Computed values

Calculations on MnBaO3 (P63mc, hexagonal) (on the r2SCAN+U structure) with G0W0@r2SCAN+U with spin-orbit coupling yield a computed energy gap of 4.21 eV.
Calculations on PbB4O7 (Pmn21) with HSEsol yield a computed energy gap of 5.52 eV.
Calculations on IrSb3 (Im-3, cubic) (on the r2SCAN structure) with TASK yield a computed energy gap of 0.44 eV.
Calculations on Li2WO3(TeO3) (P21/c) (on the r2SCAN structure) with CAM-B3LYP yield a computed energy gap of 7.97 eV.
Calculations on AgInTe2 (I-42d) (on the r2SCAN+rVV10 structure) with HSE06 yield a computed energy gap of 0.99 eV. Experiment gives AgInTe2 (I-42d) a band gap of 0.96 eV.
Calculations on LaOBr (P4/nmm) with HSE06+D3 yield a computed energy gap of 5.07 eV. As measured, it has a band gap of 5.35 eV (powder, diffuse reflectance).
Calculations on orthorhombic I (Cmce) (on the r2SCAN+rVV10 structure) with G0W0@r2SCAN yield a computed energy gap of 1.93 eV. Experiment gives I (Cmce) a band gap of 1.3 eV.
With r2SCAN0, we obtain for CrYO4 (I41/amd, tetragonal) a computed energy gap of 3.34 eV.
Calculations on ZrLa2S5 (Pnma, orthorhombic) (on the r2SCAN structure) with PBEsol with its own U and V yield a computed energy gap of 1.02 eV.
With DD-r2SCANH with r2SCAN's spin-orbit coupling, we obtain for Pb4V2O21Se6 (Fdd2, orthorhombic) (on the HSE06 structure) a computed energy gap of 4.73 eV.
With HSE06, we obtain for 2H-WSe2 (P63/mmc, hexagonal) (on the r2SCAN+rVV10 structure) a computed energy gap of 1.50 eV. As measured, it has a band gap of 1.2 eV (2H, bulk, indirect).
With HSE06, we obtain for alpha-Li3N a computed energy gap of 2.04 eV. Measurements on it find a band gap of 2.2 eV (300 K).
With HSE06+D3, we obtain for triclinic TlSbS2 a computed energy gap of 1.68 eV. When it is measured, the band gap is 1.67 eV (direct).
Calculations on PbCsI2Br (Pnma, orthorhombic) (on the r2SCAN+rVV10 structure) with G0W0@HSE06 yield a computed energy gap of 3.30 eV.
Calculations on Ba3MgNb2O9 (P-3m1) with PBE0 yield a computed energy gap of 5.12 eV.
With HSE06, we obtain for hexagonal La2O2S (P-3m1) a computed energy gap of 4.09 eV.